Computed values

Formula & Space group & System & Functional & Remark & Calculated smallest direct gap [eV] & observed \\
\hline
GaB3N2As2 & Pmm2 & on the lattice of GaB3N2P2 & rev-vdW-DF2 & doubtful: the gap is so narrow that the bands may be crossed or inverted & 0.434 & - \\
TiSiO$_{4}$ & #65 & biaxially strained by +1.5% in the (001) plane & DFT (PBE) & - & 1.155 & - \\
GeSiN2O & Cm & -1.5% uniaxial strain along [010] & HSE06@PBE & - & 4.879 & - \\
Cd$_{4}$S$_{3}$Te & #38 & biaxially strained by +3% in the (010) plane & PBE0@PBE & - & 1.749 & - \\
GaAlAs$_{2}$ & #31 & - & B3LYP+D3(BJ)-ATM & - & 1.992 & - \\
PbZrO$_{2}$Se & #123 & pressure: 6 GPa & DFT (r2SCAN) & - & 1.330 & - \\
SnSiC$_{2}$ & #156 & biaxially strained by -2.25% in the (0001) plane & RPBE+D3 & - & 1.981 & - \\
Sr$_{2}$SnO$_{4}$ & #139 & lattice fixed to that of Sr$_{2}$MoO$_{4}$ & DFT (PBE) & - & 3.932 & unstrained Sr2SnO4 (Cmce): optical gap 4.6 eV (roughly, at an unstated temperature, by optical absorption) \\
BaSr$_{2}$MgGe$_{2}$O$_{8}$ & #164 & -4.5% (0001) biaxial strain, out-of-plane dimension fixed & r2SCANh & - & 5.609 & - \\
zinc-blende InP & F-43m & - & GW (G0W0 from PBE) & - & 1.303 & band gap 1.35 eV (300 K) \\
low cristobalite (SiO$_{2}$) & - & - & DFT (r2SCAN) & - & 6.274 & SiO2 (P42/mnm): optical gap 8.75 eV (single crystal, 290 K, optical absorption threshold) \\
Cd$_{4}$P$_{6}$ICl & #5 & biaxially strained by +0.8% in the (010) plane & DFT-LDA & - & 1.484 & - \\
LaYAl$_{2}$O$_{6}$ & #121 & +3% (100) biaxial strain, out-of-plane dimension fixed & PBE0@PBE & - & 5.967 & - \\
cubic perovskite AgNbO$_{3}$ & - & lattice fixed to that of NaNbO$_{3}$ & vdW-DF-C09 & - & 1.521 & unstrained AgNbO3 (Pbcm): band gap 2.8 eV (polycrystal, UV-vis absorption) \\
ScInN$_{2}$ & #123 & +0.75% [001] uniaxial strain & GW (G0W0 from LDA) & - & 1.713 & - \\
Bi$_{3}$AlO$_{6}$ & #146 & - & hybrid DFT (HSE06) & - & 3.561 & - \\